| formula | space group | measured | theory | bulk elastic modulus [GPa] |
|---|---|---|---|---|
| Al6N2P3As | P3m1, no. 156 | - | GGA-PBEsol | 98 |
| Al3BP3Sb | P3m1, no. 156 | - | HSE06 | 82 |
| ordered MgSnP1.5Sb0.5 | C2, no. 5 | - | SevenNet-0 (machine-learned potential) | 48 |
| InSbTe4 | C2/m, no. 12 | - | SevenNet-l3i5 (machine-learned potential) | 37 |
| W2IrPt | P4/mmm, no. 123 | - | PET-MAD-S 1.6 (machine-learned potential) | 287 |
| Ta3Ge4Si2 | C222, no. 21 | - | PET-MAD-S 1.6 (machine-learned potential) | 148 |
| MgAl8 | I4/mmm, no. 139 | - | PET-OMat-S (machine-learned potential) | 70 |
| MgIn4As4Se | R3m, no. 160 | - | PET-OMAD-S+D3(BJ) (machine-learned potential) | 55 |
| Sr2AgO2Cl | R-3m | - | PET-MAD-S 1.6 (machine-learned potential) | 55 |
| Au2HgSiS2Se2 | C2 | - | PET-OMat-S (machine-learned potential) | 8 |
| Ba2SrCdS4 | P2/m | - | MACE-MPA-0 (machine-learned potential) | 46 |
| MoAlB4 | P6/mmm, no. 191 | - | PET-OMat-S (machine-learned potential) | 243 |
| Ti5VAu2 | P-4m2, no. 115 | - | GGA-PBEsol | 162 |
| TiIn3 | I4/mmm, no. 139 | - | GGA-PBEsol | 84 |
| InSb3STeSe4 | Cm, no. 8 | - | PET-OMAD-S+D3(BJ) (machine-learned potential) | 46 |
| Co3GaAl2 | P4/mmm, no. 123 | - | HSE06 | 205 |
| ordered PbGeSe0.5Te1.5 | R-3m, no. 166 | - | MACE-MPA-0 (machine-learned potential) | 44 |
| Ru4Cu3NiP4 | P-43m, no. 215 | - | SevenNet-0 (machine-learned potential) | 191 |
| CdHgZn2Te2Se2 | Cm | - | Stillinger-Weber (force field) | 54 |
| Ag2ThBr6 | P-31m, no. 162 | - | HSE06+D3(BJ) | 19 |
| HfRhAu2 | P4/mmm, no. 123 | - | HISS | 196 |
| Cd2Mg2SSe3 | P3m1 | - | LDA | 56 |
| Ga2Al2N3P | Cmm2, no. 35 | - | MACE-MPA-0 (machine-learned potential) | 122 |
| ZnP2 | Pna21, no. 33 | ZnP2 (P41212): bulk modulus = 63.6 GPa (single crystal, ultrasonic velocities) | GGA-PBEsol | 78 |